DFT results

Calculations on Tl₃MnFeS₄ (Cmm2) with r²SCAN yield a total magnetic moment per atom of 0.00 μB/atom. Calculations on NaNbN2 (I41/amd) with r²SCAN yield a theoretical density of 5.39 g/cm^3 and a cohesive energy of 5.06 eV/atom. Calculations on quadruple perovskite CaCu₃V₄O₁₂ with r²SCAN yield an elastic shear modulus of 124 GPa and a Young's modulus of 316 GPa. Calculations on MnRhZn (P4/mmm) with r²SCAN yield a total magnetic moment per atom of 0.00 μB/atom. Calculations on YZrO₂N (P6₃cm) with r²SCAN yield a total magnetic moment per atom of 0.00 μB/atom. With the free ion's multiplets, we obtain for inverse perovskite Sm₃InN an effective paramagnetic moment μ_eff of the isolated f-electron ion at room temperature of 1.6 μB. As measured, RbVCl3 (P63/mmc) has a volume of 25.77 Å³/atom (diffraction). With r²SCAN, we obtain for RbVCl₃ (P6₃/mmc) a volume of 25.8 Å³ per atom. Calculations on Pd₅HgSe (P4/mmm) with GGA-PBE yield a theoretical density of 11.34 g/cm^3, a decomposition energy (negative if stable) of -19 meV/atom, a cohesive energy of 3.25 eV/atom and a DOS at E_F of 0.33 per eV per atom. With r²SCAN, we obtain for U4CrSi3 (I4/mcm) (no spin) a theoretical bandgap energy of 0.00 eV. Calculations on TiVS₂ (P3̄m1) (no spin) with r²SCAN yield a formation energy of -1.29 eV/atom. In the lab, Yb3Fe5O12 (Ia-3d) shows a saturation magnetisation of 0.163 T (garnet, 298 K). With r2SCAN+U, we obtain for Yb₃Fe₅O₁₂ (Ia3̄d) (remark: the magnetic order is undecided) a largest atom-resolved magnetic moment of 3.97 μB, a net magnetization of 0.10 T and an energy of the lowest non-ferromagnetic order relative to the ferromagnetic state of -124 meV per magnetic atom. Calculations on CuCdFe4O8 (Cm) with r2SCAN+U yield a theoretical minimum vertical gap between the valence and conduction bands of 1.01 eV. Calculations on Tl₂BaCl₄ (I4/mmm) with GGA-PBEsol yield a theoretical density of 5.59 g/cm^3. Calculations on CaNi(CN)₂ (R3m) with r2SCAN+rVV10 yield a volume of 12.9 Å³ per atom. With r²SCAN, we obtain for In₇GeIrO₈ (F4̄3m) a theoretical density of 7.57 g/cm^3, a decomposition energy (negative if stable) of -25 meV/atom and a cohesive energy of 4.50 eV/atom. With HSE, we obtain for CsTaF6 (Fm-3m) a theoretical minimum vertical gap between the valence and conduction bands of 8.82 eV.